calcium metagermanate perovskite (No. 62) (+0.5% uniaxial strain along [001]) was studied in DFT (PBEsol), where its theoretical band gap equals 2.33 eV. Within OFR2, hexagonal VPdS2 (No. 187) is found to have a theoretical band gap of 0.00 eV. Within HSE06 hybrid DFT, Pd2MgCu3 (P4/mmm) (on the lattice of Pd2AgCu3) is found to have a theoretical band gap of 0.00 eV. orthorhombic SrMn2NAs (No. 63) (on the lattice of CaMn2NAs) was studied in DFT (PBEsol), where its theoretical band gap equals 0.00 eV. TaW3Mo4 (Pmm2) was studied in HSEsol, where its theoretical band gap equals 0.00 eV. Within GAM, InGa2P3 (I-4m2) (at 4 GPa) is found to have a theoretical band gap of 1.83 eV. orthorhombic MgCuZn2 (No. 65) was studied in HSE06 hybrid DFT, where its theoretical band gap equals 0.00 eV. Within rMS-RPBEl, rhombohedral MgSiSe3 (No. 148) is found to have a theoretical band gap of 1.22 eV. Within HSE06 hybrid DFT, cubic dirubidium telluride is found to have a theoretical band gap of 2.66 eV. In the lab, Rb2Te (phase not stated) shows a band gap of 3.3 eV. Within HSE06 hybrid DFT, TiV2Si2C5 (P3m1) (on the lattice of TiNb2Si2C5) is found to have a theoretical band gap of 0.00 eV. trigonal NaLi2AcP2 (No. 164) was studied in DD-RSH-CAM, where its theoretical band gap equals 1.55 eV. Al5AsSb4 (R3m) was studied in AM05, where its theoretical band gap equals 0.50 eV. Within HSE06 hybrid DFT, monoclinic MgCu2SiOTe3 (No. 8) is found to have a theoretical band gap of 0.75 eV. tetragonal Lu5Co4Cu (No. 123) was studied in r2SCAN meta-GGA, where its theoretical band gap equals 0.00 eV. monoclinic HSbS2 (No. 12) (+2.4% biaxial strain in the (010) plane) was studied in DD-PBE0+SOC, where its theoretical band gap equals 2.01 eV. orthorhombic Sc4AlN5 (No. 71) was studied in HSE06 hybrid DFT, where its theoretical band gap equals 1.25 eV. monoclinic RbSbO2 (No. 15) was studied in HSE06 hybrid DFT, where its theoretical band gap equals 3.20 eV. Within HSE06 hybrid DFT, monoclinic Cu2In2Se3S (No. 5) (at 4 GPa) is found to have a theoretical band gap of 1.10 eV. Experiment gives CuInSe1.5S0.5 (alloy, I-42d) a band gap of 1.1 eV (film, 295 K, optical transmission). orthorhombic CsYMgSe3 (No. 63) was studied in DFT (PBEsol), where its theoretical band gap equals 2.33 eV. 2H-ScCuO2 (at 7.5 GPa) was studied in HSE06 hybrid DFT, where its theoretical band gap equals 3.84 eV. In experiments on ScCuO2 (phase not stated) at ambient pressure, the band gap is 3.5 eV. Within HSE06 hybrid DFT, hexagonal NaO (disodium peroxide) (No. 187) is found to have a theoretical band gap of 3.54 eV. Within OFR2, Ba4SnSiO8 (Pm) is found to have a theoretical band gap of 3.36 eV. β-V2N (P-31m) was studied in r2SCAN+rVV10, where its theoretical band gap equals 0.00 eV. cubic Gd3ScO (No. 221) (-2.4% biaxial strain in the (001) plane) was studied in HSE06 hybrid DFT (remark: not the ground state), where its theoretical band gap equals 0.00 eV.